DFT results

With DFT (r2SCAN), we obtain for NiAuPd<sub>3</sub>Ga [P-6m2] a calculated band gap of 0.00 eV. Calculations on cubic LaAlO3 [Pm-3m] (-1% biaxial strain in the (001) plane) with DFT-PBEsol yield a volume of 10.6 Å³/atom. Measurements on unstrained LaAlO3 (Pm-3m) find a volume of 11.11 Å³/atom (diffraction). With r2SCAN+D3(BJ), we obtain for an ultrathin sheet of InSe an electron affinity of 4.28 eV. With MGGAC, we obtain for CaSnC<sub>2</sub>O<sub>6</sub> [R-3] a mean electron mass of 1.18 m_e. Calculations on MoIrCo6 [P4/mmm] with DFT-PBEsol yield a calculated band gap of 0.00 eV. Calculations on Sn3InN [Pm-3m] with DFT-PBEsol yield a density of states within about 0.2 eV of the Fermi level of 0.506 states/eV per atom. Calculations on Cu3SiTe4 [I-42m] with DFT-PBEsol yield a lattice constant a of 5.839 Å, a lattice constant c of 11.76 Å, a density of 6.037 g/cm³ and a mean distance to the nearest neighbour of 2.527 Å. With PET-MAD-S 1.6 (machine-learned potential), we obtain for α-Ta<sub>3</sub>Ge a shear modulus (Hill average) of 77.48 GPa, a Young's modulus (Hill average) of 203.3 GPa, an elastic constant C11 of 270.3 GPa, an elastic constant C12 of 149.2 GPa, an elastic constant C13 of 117.4 GPa and an elastic constant C33 of 311.9 GPa. With MS-B86bl, we obtain for Ni2Co5Cu [Cmmm] a net moment of 1.25 μB/atom. With Stillinger-Weber (force field), we obtain for Hg2Zn2SeTe3 [P-4m2] a shear modulus (Hill average) of 17.94 GPa, a Young's modulus (Hill average) of 48.10 GPa, an elastic constant C11 of 67.53 GPa, an elastic constant C12 of 35.30 GPa, an elastic constant C13 of 43.97 GPa and an elastic constant C33 of 74.54 GPa. Calculations on C28H26N4S4 [P-1] (at 3 GPa) with r2SCAN+D3(BJ) (remark: without LO-TO splitting) yield a top optical phonon of 3143 cm-1. With hybrid DFT (HSE06), we obtain for Hf<sub>4</sub>ZrSnN<sub>8</sub> [Amm2] (+2.4% uniaxial deformation along [010], cell otherwise fixed) a calculated band gap of 1.10 eV. With HISS, we obtain for Ru<sub>7</sub>Rh<sub>2</sub>Ni [P3m1] (-4.5% equibiaxial strain in (0001), other strain components zero) a calculated band gap of 0.00 eV. Calculations on In<sub>3</sub>Ga<sub>2</sub>AlP<sub>6</sub> [Pm] (under 3 GPa pressure) with HSE06@PBE yield a calculated smallest direct gap of 2.083 eV. Calculations on Ca4HgTe4S [Immm] with hybrid DFT (HSE06) yield a calculated smallest direct gap of 1.501 eV. Calculations on HfZr<sub>3</sub>STe<sub>7</sub> [P3m1] (under 3 GPa pressure) with rev-vdW-DF2 yield a density of states within about 0.4 eV of the Fermi level of 0.353 states/eV per atom. With PET-MAD-S 1.6+D3(BJ) (machine-learned potential), we obtain for MgCd<sub>3</sub>SeTe<sub>3</sub> [R3m] an elastic constant C44 of 11.96 GPa, a Poisson's ratio (Hill average) of 0.352, a longitudinal speed of sound in a polycrystal of 3.377 km/s, a transverse speed of sound in a polycrystal of 1.614 km/s and an elastic Debye temperature of 169.6 K. Calculations on V<sub>5</sub>RuGe<sub>2</sub> [P-4m2] with v2-sregTM yield a density of states within about 0.2 eV of the Fermi level of 0.543 states/eV per atom. With DFT (r2SCAN), we obtain for MgLi<sub>2</sub>SiS<sub>4</sub> [I-42m] a volume of 19.9 Å³/atom. Calculations on TiWIr6 [P-6m2] with OFR2 yield an energy of formation of -0.57 eV/atom. Calculations on V<sub>9</sub>Se<sub>8</sub> [P1] with PBEsol+DMFT yield a largest lasting moment of a d shell in the paramagnet of 0.549 μB, a largest instantaneous moment of a d shell of 2.000 μB and a mass enhancement of the quasiparticles of 1.483. Calculations on Zr3CrAl2C2 [P3m1] with HSEsol yield a calculated band gap of 0.00 eV. Calculations on CoNi<sub>4</sub>Ag<sub>3</sub> [P4mm] (+3% equibiaxial strain in (100)) with DFT-PBEsol yield a lattice constant c of 7.487 Å, a density of 9.841 g/cm³, a mean distance to the nearest neighbour of 2.471 Å, a shortest distance from Ag to its first shell of neighbours of 2.585 Å, a longest distance from Ag to its first shell of neighbours of 2.973 Å and a strain normal to the (100) plane of -3.813 %. With HSEsol, we obtain for UIr<sub>2</sub>Ge<sub>2</sub> [I4/mmm] (+3% equibiaxial strain in (001), other strain components zero) (remark: not the ground state) a net moment of 0.44 μB/atom. With LDA+U, we obtain for Ag<sub>2</sub>CrS<sub>2</sub>F [P-3m1] (collinear uudd ordering) a largest spin moment on one atom of 2.941 μB and an energy relative to the parallel start of 51.23 meV per Cr atom. Calculations on MnN<sub>2</sub>S<sub>2</sub> [P-3m1] with rev-vdW-DF2 yield an energy of formation of -0.41 eV/atom. With DFT (r2SCAN), we obtain for CrMnF6 [R-3] a density of states within about 0.2 eV of the Fermi level of 0.509 states/eV per atom, a spin polarisation near the Fermi level of 100 % and a largest spin moment on one atom of 3.486 μB. Calculations on Ba<sub>2</sub>SrIn<sub>3</sub>Sn<sub>3</sub>H<sub>3</sub> [R3] with MS2 (remark: doubtful: it includes the strain energy of another functional's geometry) yield an energy of formation of -0.50 eV/atom. Calculations on RhCu5 [P4/mmm] with DFT-PBEsol yield an energy of formation of 0.05 eV/atom. Calculations on AgVI<sub>4</sub> [C2] with DFT-PBEsol yield a density of 4.878 g/cm³, a mean distance to the nearest neighbour of 2.601 Å, a lattice constant a of 8.839 Å, a lattice constant b of 11.61 Å, a lattice constant c of 6.245 Å and a β of the conventional cell of 134.9 °. With HSE06+BSE, we obtain for RbYSe<sub>2</sub> [R-3m] a binding energy of the lowest direct exciton of 0.454 eV, an energy of the lowest bright exciton of 3.174 eV and a refractive index at 589 nm with excitons of 2.600. With SevenNet-l3i5 (machine-learned potential), we obtain for AuRhO2 [R-3m] (+1.8% shear strain between [1-100] and [0001]) an energy relative to the unstrained cell of 0.419 meV/atom and a shear stress of 0.564 GPa.